Computed values

Ga5Zn4CsTe3Se3S6(100) (No. 1) by r²SCAN+rVV10 → surface energy 0.59 J/m2
Cu2K4Te2S(010) (No. 2) by r2SCAN → ionization energy 2.61 eV
Ca5N3(100) (No. 12) by r2SCAN (remark: on (100), C next to Ca, H to N) → energy of CH4's fragments side by side in r2SCAN -1.15 eV
RaAg2GeS4 (I222), carriers: holes by HSE06 with spin-orbit coupling where it matters, at 300 K → density-of-states mass of the holes in HSE06 0.49 mₑ
In2Pt2NiZr3Sb (No. 44), v_In^{0}, In-rich by r2SCAN → defect formation energy 3.01 eV
Na4AgAsSe (Imma) by r2SCAN → energy of formation -0.76 eV/atom
InSc3BaN2 (No. 129) by r2SCAN → energy of formation -1.30 eV/atom
Bi4Sr9Ba3Br12 (No. 47) by r2SCAN → density 4.37 g/cm³, energy above competing phases 51 meV/atom, cohesive energy 3.66 eV/atom
alpha-lithium aluminium oxide (No. 166) by r2SCAN → density 3.41 g/cm³, energy above competing phases -80 meV/atom; vs measured: density 3.4 g/cm³ (α, theoretical density)
Ni2MgSi2(001) (No. 139), treated as non-magnetic by r2SCAN → work function 3.42 eV
Na2Ti4O9 (P-1) by HSE06 → calculated least direct gap 4.95 eV
BiNb6Te (No. 129) by r2SCAN → calculated band gap 0.00 eV
1T-chromium diselenide by r²SCAN+rVV10 → volume 20.3 Å³/atom
W4RuMg3O16 (No. 2) by r²SCAN+U → density 7.37 g/cm³, energy above competing phases 41 meV/atom
Zn18Cd17BaSe36 (No. 121) by HSEsol → volume 25.4 Å³/atom
NbLu3O7 (No. 20), start: r²SCAN by GW (G0W0 from r²SCAN) → calculated band gap 4.76 eV; vs measured: NbLu3O7 (alloy, Fm-3m): band gap 3.8 eV (absorption edge in optical transmission)
rock-salt magnesium telluride by HSE06 → calculated least direct gap 3.10 eV, calculated band gap with spin-orbit coupling 0.78 eV; vs measured: MgTe (F-43m): band gap 3.67 eV (2 K); MgTe (zincblende, F-43m): band gap 3.4 eV (direct, low temperature)
Sr3BSbN2 (No. 221) by r²SCAN with spin-orbit coupling → share of Rashba's pattern in the conduction edge's spins in r2SCAN 0.00 %, valley splitting of the valence edge in r2SCAN 0.000 meV
TaZr2Si(100) (No. 86) by r2SCAN → work function 3.48 eV
PdInSb (P42/mmc) by r2SCAN → bulk modulus 89 GPa
Sc2Cu2O5 (No. 33) by r²SCAN+U → bulk modulus 156 GPa
CuPmO2 (No. 166) by HSE06 (remark: 4f levels left out) → calculated least direct gap 3.86 eV, calculated band gap with spin-orbit coupling 3.71 eV
Pt2Ni3Co (No. 13) by r2SCAN → energy of formation -0.07 eV/atom
YB3O6 (yttrium metaborate) (No. 5) by r2SCAN → energy of formation -2.93 eV/atom